Calculated properties

1. BCl (P42/nmc): rVV10 (remark: without LO-TO splitting) top zone-centre optical mode 1338 cm^-1; vs observed: highest zone-centre phonon 1302 cm⁻¹ (Raman and infrared spectroscopy)
2. rhombohedral B$_5$Bi$_2$As$_2$Sb (R3m), ε$_{biax}$ = +1% in the (0001) plane: r2SCAN+SOC calculated minimum direct energy gap 0.183 eV